Calculated properties

At the DFT-r2SCAN level, orthorhombic La$_{2}$NBr$_{2}$F (Ibam, No. 72) shows an electronic contribution to the dielectric constant from r2SCAN of 4.55.

At the DFT-r2SCAN level, NaLaSe2 (R-3m) shows an electronic contribution to the dielectric constant from r2SCAN of 5.29.

At the DFT-r2SCAN level, hexagonal Tl$_{3}$VO$_{4}$ (P6$_{3}$, No. 173) shows an electronic contribution to the dielectric constant from r2SCAN of 4.55.

According to DFT-r2SCAN, cubic Cs$_{2}$NiCl$_{6}$ (Fm$\bar{3}$m, No. 225) has an electronic contribution to the dielectric constant from r2SCAN of 3.65.

At the DFT-r2SCAN level, CaSn(BO3)2 (R-3) shows an electronic contribution to the dielectric constant from r2SCAN of 3.09.

At the DFT-r2SCAN level, Cs2GaBiH2 (No. 44) shows an electronic contribution to the dielectric constant from r2SCAN of 6.36.

According to DFT-r2SCAN, orthorhombic InSI (Pmmn, No. 59) has an electronic contribution to the dielectric constant from r2SCAN of 5.70.

In the lab, KNaNb2O6 (alloy, Amm2) shows an electronic permittivity of 4.8 (99% dense, 295 K, oscillator fit to infrared reflectivity and THz spectra). At the DFT-r2SCAN level, KNaNb2O6 (R3) shows an electronic contribution to the dielectric constant from r2SCAN of 4.83.

At the DFT-r2SCAN level, tetragonal HgZn(SCN)$_{4}$ (I$\bar{4}$, No. 82) shows an electronic contribution to the dielectric constant from r2SCAN of 3.38.

At the DFT-r2SCAN level, tetragonal Cu$_{2}$O$_{2}$S (I$\bar{4}$, No. 82) shows an electronic contribution to the dielectric constant from r2SCAN of 5.55.

At the DFT-r2SCAN level, rhombohedral Ba$_{2}$PbThO$_{6}$ (R$\bar{3}$, No. 148) shows an electronic contribution to the dielectric constant from r2SCAN of 4.55.

At the DFT-r2SCAN level, monoclinic Ba$_{2}$YTiO$_{5}$(OH) (Cm, No. 8) shows an electronic contribution to the dielectric constant from r2SCAN of 4.31.

At the DFT-r2SCAN level, LiNbWO6 (R3) shows an electronic contribution to the dielectric constant from r2SCAN of 5.13.

According to DFT-r2SCAN, monoclinic Hf$_{2}$Ge$_{2}$Te$_{5}$Se (Cm, No. 8) has an electronic contribution to the dielectric constant from r2SCAN of 13.23.

Measurements on WS2 (3R, R3m) find an electronic permittivity of 19 (in the basal plane, 298 K, derived from reflectance at 0.83 um). According to DFT-r2SCAN, rhombohedral WS$_{2}$ (R$\bar{3}$m, No. 166) has an electronic contribution to the dielectric constant from r2SCAN of 9.94.

At the DFT-r2SCAN level, rhombohedral CsAgF$_{6}$ (R$\bar{3}$, No. 148) shows an electronic contribution to the dielectric constant from r2SCAN of 2.69.

According to DFT-r2SCAN, SrPb2F6 (Immm) has an electronic contribution to the dielectric constant from r2SCAN of 2.82.

According to DFT-r2SCAN, KICl2 (Pa-3) has an electronic contribution to the dielectric constant from r2SCAN of 3.21.

According to DFT-r2SCAN, RbNaTe (P4/nmm) has an electronic contribution to the dielectric constant from r2SCAN of 3.85.

At the DFT-r2SCAN level, cubic NaLaRuH$_{6}$ (F$\bar{4}$3m, No. 216) shows an electronic contribution to the dielectric constant from r2SCAN of 4.91.

According to DFT-r2SCAN, monoclinic Na$_{4}$BiInO$_{6}$ (C2, No. 5) has an electronic contribution to the dielectric constant from r2SCAN of 3.53.

At the DFT-r2SCAN level, monoclinic RbICl$_{2}$ (P2$_{1}$/c, No. 14) shows an electronic contribution to the dielectric constant from r2SCAN of 3.27.

At the DFT-r2SCAN level, rhombohedral RhBO$_{3}$ (R$\bar{3}$c, No. 167) shows an electronic contribution to the dielectric constant from r2SCAN of 6.91.

According to DFT-r2SCAN, monoclinic Li$_{2}$HfBr$_{6}$ (C2/m, No. 12) has an electronic contribution to the dielectric constant from r2SCAN of 3.66.

According to DFT-r2SCAN, PbMg(CO3)2 (R-3) has an electronic contribution to the dielectric constant from r2SCAN of 3.28.

According to DFT-r2SCAN, trigonal Ca$_{5}$MgTi$_{6}$O$_{18}$ (P3, No. 143) has an electronic contribution to the dielectric constant from r2SCAN of 5.10.

According to DFT-r2SCAN, Li3SbS4 (Pmn21) has an electronic contribution to the dielectric constant from r2SCAN of 4.12.

According to DFT-r2SCAN, rhombohedral Li$_{3}$PS$_{4}$ (R3m, No. 160) has an electronic contribution to the dielectric constant from r2SCAN of 4.43.

At the DFT-r2SCAN level, rhombohedral Cs$_{3}$Cu$_{3}$P$_{2}$ (R$\bar{3}$m, No. 166) shows an electronic contribution to the dielectric constant from r2SCAN of 6.40.

At the DFT-r2SCAN level, tetragonal SrCu$_{2}$O$_{2}$ (I4$_{1}$/amd, No. 141) shows an electronic contribution to the dielectric constant from r2SCAN of 5.53.

In the lab, In2Se3 (phase not stated) shows an electronic permittivity of 9.53. At the DFT-r2SCAN level, monoclinic In$_{2}$Se$_{3}$ (Cc, No. 9) shows an electronic contribution to the dielectric constant from r2SCAN of 7.01.

According to DFT-r2SCAN, orthorhombic GaSeCl (Pnnm, No. 58) has an electronic contribution to the dielectric constant from r2SCAN of 4.67.